DFT results

Task: estimate the SevenNet-0 (machine-learned potential) result for La2YAl3O9 (Cmmm).
Answer: ΔE_f -3.3 eV per atom

In experiments on LaGa2 (P6/mmm), the formation enthalpy is -208 kJ/mol (give or take 0.025, by direct synthesis calorimetry).
Q: What does TPSS give for LaGa2 (P6/mmm)?
A: The ΔE_f is -0.7 eV per atom.

Q: What does DFT (PBEsol) give for Au5CuSn6 (P-3m1)?
A: The ΔE_f is -0.2 eV per atom.

Q: What does rev-vdW-DF2 give for SnPtS2Se2 (P3m1)?
A: The ΔE_f is -0.4 eV per atom.

Q: What does PBE+U give for ScZn2CrO5 (P63/mmc)?
A: The ΔE_f is -2.4 eV per atom.

Q: What does vdW-DF-cx give for BiAlO3 (R-3c)?
A: The ΔE_f is -2.2 eV per atom.

Q: What does DFT (PBE) give for Li2TaVO6 (P4/m)?
A: The ΔE_f is -2.4 eV per atom.

Task: estimate the DFT-LDA result for TaWCo4 (F-43m) (ferromagnetic) (remark: doubtful: it includes the strain energy of another functional's geometry).
Answer: ΔE_f -0.2 eV per atom

Task: estimate the DFT (r2SCAN) result for Sn2ZnTe3 (P-3m1).
Answer: ΔE_f -0.2 eV per atom

Task: estimate the DFT (PBE) result for ordered Na0.5Li0.5Ti2O4 (F-43m).
Answer: ΔE_f -2.8 eV per atom

Q: What does revPBE give for SiP2O7 (P6_3/m) (P63/m before relaxation) (remark: doubtful: it includes the strain energy of another functional's geometry)?
A: The ΔE_f is -2.0 eV per atom.

Task: estimate the DFT (PBE) result for MgAgCdSn (F-43m) (remark: doubtful: it includes the strain energy of another functional's geometry).
Answer: ΔE_f 0.1 eV per atom

Task: estimate the DFT (PBEsol) result for InBN2 (R3m).
Answer: ΔE_f 0.0 eV per atom

Q: What does DFT (r2SCAN) give for SnSi2O6 (C222) (remark: doubtful: it includes the strain energy of another functional's geometry)?
A: The ΔE_f is -2.5 eV per atom.

Q: What does DFT (PBE) give for Al4C2Ge (R3m)?
A: The ΔE_f is 0.1 eV per atom.

Q: What does DFT (r2SCAN) give for ordered Hf0.25Zr0.5Ti0.25Si (Pm) (remark: doubtful: it includes the strain energy of another functional's geometry)?
A: The ΔE_f is -0.9 eV per atom.

Task: estimate the DFT (PBEsol) result for ordered Ga0.6Al0.4P0.6As0.4 (Imm2).
Answer: ΔE_f -0.4 eV per atom

Task: estimate the WC result for GeSi3O8 (P321) (P321 order with 50% unlike pairs) (remark: doubtful: it includes the strain energy of another functional's geometry).
Answer: ΔE_f -2.4 eV per atom

Q: What does MACE-MPA-0 (machine-learned potential) give for CdZn2S3 (P3m1)?
A: The ΔE_f is -0.7 eV per atom.

Task: estimate the SCAN result for Mn2CoCuSb2 (R3m) (remark: doubtful: it includes the strain energy of another functional's geometry).
Answer: ΔE_f -0.2 eV per atom

Task: estimate the DFT (r2SCAN) result for Sr2TiNbSe6 (P-3m1) (remark: doubtful: it includes the strain energy of another functional's geometry).
Answer: ΔE_f -1.5 eV per atom

Q: What does DFT (PBE) give for ordered Sn1.5Ge1.5N4 (Pm)?
A: The ΔE_f is 0.2 eV per atom.

Task: estimate the MACE-MPA-0 (machine-learned potential) result for LiBiO2 (R-3m).
Answer: ΔE_f -1.5 eV per atom

Task: estimate the PBE+D3(BJ) result for CuGaO2 (P4mm).
Answer: ΔE_f -0.7 eV per atom

Q: What does SevenNet-0 (machine-learned potential) give for LiY3S3TeSe (P-6)?
A: The ΔE_f is -1.4 eV per atom.

Q: What does DFT (r2SCAN) give for ordered Hf0.5Zr0.5S2 (P-4m2) (remark: doubtful: it includes the strain energy of another functional's geometry)?
A: The ΔE_f is -1.5 eV per atom.

Q: What does DFT (r2SCAN) give for MoCoGe (P-62m) (remark: doubtful: it includes the strain energy of another functional's geometry)?
A: The ΔE_f is -0.1 eV per atom.

Task: estimate the PET-OMat-S (machine-learned potential) result for AgAuPdSn (Pm).
Answer: ΔE_f -0.2 eV per atom

Q: What does revPBE give for HfRuP (P-62m)?
A: The ΔE_f is -1.0 eV per atom.

Task: estimate the DFT (r2SCAN) result for ScAlO3 (R3c).
Answer: ΔE_f -3.6 eV per atom

Q: What does PBE+D3(BJ) give for NbWS3Se (P3m1)?
A: The ΔE_f is -1.0 eV per atom.

Q: What does DFT-LDA give for PbSnCTe (R3m)?
A: The ΔE_f is 0.5 eV per atom.